First-principles data

Calculations on monoclinic AuBa3F32La8 in Cm, #8 with DFT-PBEsol (remark: the magnetic order is undecided) yield a max. atomic moment of 0.55 μB, a magnetization of 0.02 T and a magnetic energy difference ΔE = E_other − E_FM (lowest-energy other order) of 0.0 meV per magnetic atom.

With r2SCAN+U+rVV10, we obtain for monoclinic MoO2V in Pc, #7 a max. atomic moment of 2.00 μB, a magnetization of 0.00 T and a magnetic energy difference ΔE = E_other − E_FM (lowest-energy other order) of -344 meV per magnetic atom.

With HSEsol, we obtain for orthorhombic Mo8O48ReSc15 in Fmm2, #42 (remark: the magnetic order is undecided) a max. atomic moment of 1.28 μB, a magnetization of 0.06 T and a magnetic energy difference ΔE = E_other − E_FM (lowest-energy other order) of 20 meV per magnetic atom.

Calculations on orthorhombic Ba4GaGe3 in Pmm2, #25 with DFT (r2SCAN) (remark: the magnetic order is undecided) yield a max. atomic moment of 0.08 μB, a magnetization of 0.02 T and an absolute spin polarisation at the Fermi level of 33 %.

Calculations on NaV3O7 in Pnma with hybrid DFT (HSE06) yield a max. atomic moment of 0.68 μB, a magnetization of 0.00 T and a magnetic energy difference ΔE = E_other − E_FM (lowest-energy other order) of -3 meV per magnetic atom.

Calculations on Sr16MgGe14ReO48 in Fm-3m with r2SCANh (remark: the magnetic order is undecided) yield a max. atomic moment of 0.43 μB and a magnetization of 0.01 T.

Calculations on orthorhombic CoMgO3 in Cmcm, #63 with DFT (r2SCAN) yield a max. atomic moment of 0.68 μB, a magnetization of 0.27 T and a magnetic energy difference ΔE = E_other − E_FM (lowest-energy other order) of 7 meV per magnetic atom.

With DFT (r2SCAN), we obtain for Y6Bi17RhO36 in P1 (remark: the magnetic order is undecided) a max. atomic moment of 0.97 μB, a magnetization of 0.02 T and a magnetic energy difference ΔE = E_other − E_FM (lowest-energy other order) of 0.0 meV per magnetic atom.

Calculations on orthorhombic Mg32MnPt16Sn15 in Fmm2, #42 with DFT (r2SCAN) (remark: the magnetic order is undecided) yield a max. atomic moment of 4.16 μB, a magnetization of 0.04 T and an absolute spin polarisation at the Fermi level of 3 %.

Calculations on orthorhombic Co5InMn6 in Cmmm, #65 with DFT (r2SCAN) yield a max. atomic moment of 3.37 μB, a magnetization of 2.08 T, an absolute spin polarisation at the Fermi level of 48 % and a magnetic energy difference ΔE = E_other − E_FM (lowest-energy other order) of 52 meV per magnetic atom.

Calculations on hexagonal LuTb in P-6m2, #187 with DFT (r2SCAN) (remark: 4f moments left out) yield a max. atomic moment of 0.35 μB, a magnetization of 0.22 T, an absolute spin polarisation at the Fermi level of 3 % and a magnetic energy difference ΔE = E_other − E_FM (lowest-energy other order) of 5 meV per magnetic atom.

With r2SCAN+rVV10, we obtain for rhombohedral SeTeV in R3m, #160 (remark: the magnetic order is undecided) a max. atomic moment of 1.08 μB, a magnetization of 0.17 T, an absolute spin polarisation at the Fermi level of 99 % and a magnetic energy difference ΔE = E_other − E_FM (lowest-energy other order) of 0.0 meV per magnetic atom.

With r2SCAN+U, we obtain for 6H-MnO3Sr a max. atomic moment of 2.51 μB, a magnetization of 0.00 T and a magnetic energy difference ΔE = E_other − E_FM (lowest-energy other order) of -66 meV per magnetic atom. Experimentally, MnO3Sr (Pm-3m) has an ordered moment of 2.6 μB (for Mn, 77 K, neutron diffraction).

Calculations on Sc16OsW15N48 in P1 with DFT (r2SCAN) yield a max. atomic moment of 0.57 μB, a magnetization of 0.00 T and a magnetic energy difference ΔE = E_other − E_FM (lowest-energy other order) of -1 meV per magnetic atom.

Calculations on tetragonal O32OsSc8V7 in I-4, #82 with DFT (r2SCAN) yield a max. atomic moment of 0.76 μB and a magnetization of 0.07 T.

Calculations on tetragonal Nb7O32Si8Ti in I-42m, #121 with hybrid DFT (HSE06) yield a max. atomic moment of 0.79 μB, a magnetization of 0.07 T and a magnetic energy difference ΔE = E_other − E_FM (lowest-energy other order) of -8 meV per magnetic atom.

Calculations on monoclinic Co3Ni5 in P2/m, #10 with DFT (r2SCAN) yield a max. atomic moment of 2.02 μB, a magnetization of 1.26 T, an absolute spin polarisation at the Fermi level of 69 % and a magnetic energy difference ΔE = E_other − E_FM (lowest-energy other order) of 79 meV per magnetic atom.

Calculations on monoclinic Cu3MnNi4O48V16 in C2, #5 with hybrid DFT (HSE06) (remark: the magnetic order is undecided) yield a max. atomic moment of 4.18 μB and a magnetization of 0.12 T.

Calculations on triclinic CoCu16S8Se24Sn7Zn8 in P1, #1 with DFT (r2SCAN) (remark: the magnetic order is undecided) yield a max. atomic moment of 2.12 μB, a magnetization of 0.01 T, an absolute spin polarisation at the Fermi level of 45 % and a magnetic energy difference ΔE = E_other − E_FM (lowest-energy other order) of 4 meV per magnetic atom.

Calculations on rhombohedral LuS16W7 in R3m, #160 with HSE06+D3 (remark: the magnetic order is undecided) yield a max. atomic moment of 0.37 μB, a magnetization of 0.00 T and a magnetic energy difference ΔE = E_other − E_FM (lowest-energy other order) of -10 meV per magnetic atom.

With DFT (r2SCAN), we obtain for ScCoGe2 in Pbam a max. atomic moment of 1.05 μB, a magnetization of 0.04 T, an absolute spin polarisation at the Fermi level of 5 % and a magnetic energy difference ΔE = E_other − E_FM (lowest-energy other order) of -10 meV per magnetic atom.

With r2SCAN+U, we obtain for cubic CoCu2O4 in Fd-3m, #227 a max. atomic moment of 2.29 μB, a magnetization of 0.16 T, an absolute spin polarisation at the Fermi level of 13 % and a magnetic energy difference ΔE = E_other − E_FM (lowest-energy other order) of -108 meV per magnetic atom.

With DFT (r2SCAN), we obtain for tetragonal CeRu2Si2 in I4/mmm, #139 a max. atomic moment of 0.83 μB, a magnetization of 0.13 T, an absolute spin polarisation at the Fermi level of 34 % and a magnetic energy difference ΔE = E_other − E_FM (lowest-energy other order) of 17 meV per magnetic atom.

With r2SCAN+U, we obtain for triclinic Co3HgMg4O32P8Sr4 in P1, #1 (remark: the magnetic order is undecided) a max. atomic moment of 2.61 μB, a magnetization of 0.06 T and a magnetic energy difference ΔE = E_other − E_FM (lowest-energy other order) of -1 meV per magnetic atom.